| Compound | Symmetry | System | Functional | Remark | Result | experiment |
|---|---|---|---|---|---|---|
| triclinic NbTaGa2Ba2O10 | P-1 | - | DFT (LDA) | - | direction-averaged hole mass m_h (harmonic mean) 2.402 mₑ | - |
| rhombohedral BeBiO3 (beryllium bismuth oxide) | R3 | - | DFT-PBEsol | - | electron effective mass 1.77 mₑ | - |
| VRu2Zn | P4/mmm | - | PET-MAD-S 1.6 (machine-learned potential) | without LO-TO splitting | ω_max(Γ) 284 cm^-1 | - |
| hexagonal FeGaO3 (iron gallium oxide) | P6_3/mmc | - | hybrid DFT (HSE06) | not the ground state | calculated band-gap energy 3.23 eV | FeGaO3 (Pna21): band gap = 2.3 eV (approximate value) |
| trigonal TiMoHfC3 (titanium molybdenum hafnium carbide) | P3m1 | - | DFT (r2SCAN) | without LO-TO splitting | ω_max(Γ) 726 cm^-1 | - |
| tetragonal Ti3Zn2In intermetallic | P4/mmm | - | hybrid DFT (HSE06) | - | enthalpy of formation -0.16 eV/atom | - |
| orthorhombic NiAu2CuSn2 intermetallic | Immm | under 8 GPa | PET-OMat-S (machine-learned potential) | - | lowest optical-branch frequency at the BZ center (negative for an imaginary mode) 53.49 cm^-1 | - |
| LaPtSn | P-6m2 | -2.4% biaxial strain in the (11-20) plane | PET-MAD-S 1.6 (machine-learned potential) | - | average volume per atom 24.9 Å³ per atom | unstrained LaPtSn (Pnma): volume = 23.63 Å³/atom (diffraction) |
| orthorhombic Ba2CdF6 (barium cadmium fluoride) | Immm | - | SevenNet-0 (machine-learned potential) | - | enthalpy of formation -3.26 eV/atom | - |
| triclinic InLiNa2BrCl5 | P1 | - | DFT (r2SCAN) | - | mean interatomic distance between chlorine and its 4 nearest neighbouring atoms 2.692 angstrom | - |
| Cd3ZnSe4 | Amm2 | +3.6% shear strain between [010] and [100] | hybrid DFT (HSE06) | - | calculated band-gap energy 1.52 eV | - |
| Pt4Ni6LiAu | I4/mmm | - | DFT (r2SCAN) | doubtful | Voigt–Reuss–Hill shear modulus 84.01 GPa; modulus of elasticity (Hill average) 219.0 GPa; C11 285.0 GPa; C12 144.9 GPa; C13 146.5 GPa; C33 232.4 GPa | - |
| monoclinic BaPbHf2O6 (barium lead hafnium oxide) | Cm | - | DFT (LDA) | doubtful: it includes the strain energy of another functional's geometry | enthalpy of formation -3.26 eV/atom | - |
| tetragonal BiSr4Te2Br | I4/mmm | - | PBEsol+D3 | - | lowest optical-branch frequency at the BZ center (negative for an imaginary mode) 41.02 cm^-1 | - |
| tetragonal CdPbSe2 (cadmium lead selenide) | P4/mmm | - | DFT-PBEsol | - | average volume per atom 25.4 Å³ per atom | - |
| A15 IrMo3 | - | - | DFT (LDA) | - | lowest optical-branch frequency at the BZ center (negative for an imaginary mode) 89.41 cm^-1 | - |